Simulation summary

When Ac2ZnO4 in I4/mmm is calculated with GGA-PBEsol (remark: without LO-TO splitting), the top zone-centre optical mode is 607 1/cm.
When GaInCu2O4 in Pnnm is calculated with PET-MAD-S 1.6+D3(BJ) (machine-learned potential) (remark: without LO-TO splitting), the top zone-centre optical mode is 748 1/cm.
When InSiCN in P3m1 is calculated with HSE (remark: without LO-TO splitting), the top zone-centre optical mode is 829 1/cm.
When Sn3Ge11 in R3m is calculated with PET-OMAD-S (machine-learned potential) (remark: without LO-TO splitting), the top zone-centre optical mode is 271 1/cm.
We ran PET-OMAD-S (machine-learned potential) on Li2BeGeSe4 in I-4 (remark: without LO-TO splitting) and found that its top zone-centre optical mode is 490 1/cm.
When CsBrCl2 in R-3m is calculated with GGA-PBEsol (remark: without LO-TO splitting), the top zone-centre optical mode is 274 1/cm.
We ran r²SCAN on SrO2 in Cmcm (+1.5% [001] uniaxial strain) (remark: without LO-TO splitting) and found that its top zone-centre optical mode is 891 1/cm. Experimentally, unstrained SrO2 (I4/mmm) has a highest zone-centre phonon of 865 cm⁻¹ (powder, Raman).
When RhCa2N2 in I4/mmm is calculated with GGA-PBEsol (remark: without LO-TO splitting), the top zone-centre optical mode is 746 1/cm.
We ran HSE on CsIO3 in R3m (at the lattice parameters of RbIO3) (remark: without LO-TO splitting) and found that its top zone-centre optical mode is 797 1/cm.
We ran HSE on VTa2B4 in Immm (remark: without LO-TO splitting) and found that its top zone-centre optical mode is 957 1/cm.
We ran HSE12s on BiHfTi2 in P4/mmm (remark: without LO-TO splitting) and found that its top zone-centre optical mode is 230 1/cm.
We ran HSE on GaTi2B6 in R-3m (remark: without LO-TO splitting) and found that its top zone-centre optical mode is 967 1/cm.
When MnRuP4 in P2/m is calculated with GGA-PBEsol (remark: without LO-TO splitting), the top zone-centre optical mode is 456 1/cm.
When NbTaIn2O8 in P2 ((010) plane strained biaxially by +1.5%) is calculated with GGA-PBEsol (remark: without LO-TO splitting), the top zone-centre optical mode is 783 1/cm.
We ran r²SCAN on AuCsSe3 in C2/c (+1.2% [001]/[010] shear strain) (remark: without LO-TO splitting) and found that its top zone-centre optical mode is 237 1/cm. Experiment gives unstrained AuCsSe3 (C2/c) a highest zone-centre phonon of 243 cm⁻¹ (powder, far-IR absorption).
When Ni2Pt7 in P-31m is calculated with HSE (remark: without LO-TO splitting), the top zone-centre optical mode is 206 1/cm.
When AuSrO2 in C2/m is calculated with GGA-PBEsol (remark: without LO-TO splitting), the top zone-centre optical mode is 586 1/cm.
When Ta2Co in I4/mcm (-1% biaxial strain in the (001) plane) is calculated with PET-OMAD-S (machine-learned potential) (remark: without LO-TO splitting), the top zone-centre optical mode is 286 1/cm.
When Cs2SiS3 in C2/m (-2.25% [010] uniaxial strain) is calculated with GGA-PBEsol (remark: without LO-TO splitting), the top zone-centre optical mode is 574 1/cm.
We ran DFT-LDA on BiSeCl in Pmmn (remark: without LO-TO splitting) and found that its top zone-centre optical mode is 213 1/cm.
When PdZr2Sb3 in P-4m2 is calculated with HISS (remark: without LO-TO splitting), the top zone-centre optical mode is 201 1/cm.
When BiLi3Se3S in Cm is calculated with r²SCAN (remark: without LO-TO splitting), the top zone-centre optical mode is 391 1/cm.
We ran PET-OMat-S (machine-learned potential) on TiRb2Cl2I4 in C2/m (remark: without LO-TO splitting) and found that its top zone-centre optical mode is 348 1/cm.
We ran GGA-PBEsol on B5P3AsSb in R3m (+5.4% [1-100]/[0001] shear strain) (remark: without LO-TO splitting) and found that its top zone-centre optical mode is 797 1/cm.
When HgSiPH in P3m1 is calculated with rev-vdW-DF2 (remark: without LO-TO splitting), the top zone-centre optical mode is 2078 1/cm.
When ordered Ge0.25Si0.75 in P3m1 is calculated with r²SCAN (remark: without LO-TO splitting), the top zone-centre optical mode is 500 1/cm. In experiments on Ge0.25Si0.75 (diamond-type random alloy, Fd-3m), the highest zone-centre phonon is 502 cm⁻¹ (film, 300 K, Raman scattering).
When ScYN2 in P4mm is calculated with GGA-PBEsol (remark: without LO-TO splitting), the top zone-centre optical mode is 633 1/cm.
When damiaoite (In2Pt) (+1.5% [110]/[001] shear strain) is calculated with N12 (remark: without LO-TO splitting), the top zone-centre optical mode is 140 1/cm.
When Hf2MoPt in Fm-3m is calculated with GGA-PBEsol (remark: without LO-TO splitting), the top zone-centre optical mode is 197 1/cm.
We ran HSEsol on FeP in I4_1md (remark: doubtful; without LO-TO splitting) and found that its top zone-centre optical mode is 414 1/cm.
When VMoTa2S8 in Pmm2 is calculated with rVV10 (remark: without LO-TO splitting), the top zone-centre optical mode is 389 1/cm.
When CaBaPI in R3m is calculated with PET-OMat-S+D3(BJ) (machine-learned potential) (remark: without LO-TO splitting), the top zone-centre optical mode is 240 1/cm.